Benchmark for C4H6O2S4 (P-1)

Volume. Calculations give 12.59 Å³/atom with r2SCAN+rVV10. Measurements give 13.15 Å³/atom (123 K, diffraction).